DFT results

HfZr2N3 in I4/mmm, neutral Hf vacancy, 30-atom cell, from the pure elements by SevenNet-l3i5 (machine-learned potential) -> formation energy 2.54 eV
AgLi in P3m1, neutral missing silver atom (site 2 of 2), simulation box of 36 atoms by r2SCAN+D4 -> electronic density of states near the Fermi level (within about 0.4 eV) 0.328 states/eV per atom
Al<sub>2</sub>NP in R-3m, substitutional silicon on the nitrogen site, 1 in every 7 substituted by PBE+D3 -> substitutional energy 2.31 eV
NbPSe(100) slab in Immm, film thickness 6.9 Å by PET-OMat-S (machine-learned potential) -> surface formation energy 1.07 J/m^2
WC-type NbN in P-6m2, (11-20) surface, 10.2 Å film by PW91 -> electronic density of states near the Fermi level (within about 0.2 eV) 0.442 states/eV per atom
AlSb, neutral missing aluminum atom, simulation box of 32 atoms by DFT-PBE (remark: doubtful: the moment doesn't fit the electron count, so bands are partly filled on this k-mesh) -> calculated largest spacing between adjacent energy levels near the Fermi level 0.906 eV, calculated ε(lowest unoccupied) − ε(highest occupied) 0.000 eV [experiment: undoped AlSb (F-43m): band gap = 1.6 eV]
AuLiS in Fddd, neutral sulfur-on-gold antisite, simulation box of 24 atoms by DFT-PBE -> calculated largest spacing between adjacent energy levels near the Fermi level 1.576 eV, calculated ε(lowest unoccupied) − ε(highest occupied) 0.021 eV
GaInAs<sub>2</sub> in P3m1, substitutional sulfur on the arsenic site (next to 1 Ga and 3 In), 1 in every 18 substituted by DFT-PBE -> calculated ε(lowest unoccupied) − ε(highest occupied) 0.000 eV
InScO<sub>3</sub> in R3c, substitutional titanium on the indium site, 1 in every 8 substituted by SevenNet-l3i5+D3(BJ) (machine-learned potential) -> substitutional energy -3.34 eV
alpha-Sn in Fd-3m by PET-MAD-S 1.6 (machine-learned potential) -> Voigt–Reuss–Hill shear modulus 19.09 GPa, Hill Young's modulus E<sub>H</sub> 49.08 GPa, stiffness matrix element C11 54.60 GPa, stiffness matrix element C12 29.80 GPa, stiffness matrix element C44 25.51 GPa, polycrystalline Poisson's ratio ν (Hill average) 0.285 [experiment: C11 = 69 GPa (inelastic neutron scattering), C12 = 29.3 GPa (semiconducting form), C44 = 36.2 GPa (inelastic neutron scattering); Sn (I41/amd): Poisson's ratio = 0.36; Sn (β (tetragonal), I41/amd): shear modulus = 20.6 GPa, Young's modulus = 44 GPa]
Al<sub>3</sub>Ta in Cmmm, substitutional hafnium on the tantalum site, 1 in every 9 substituted by PET-OMAD-S (machine-learned potential) -> substitutional energy -0.33 eV
TlAgTiMg(110) slab in F-43m, film thickness 9.6 Å by PET-OMat-S (machine-learned potential) -> surface formation energy 0.74 J/m^2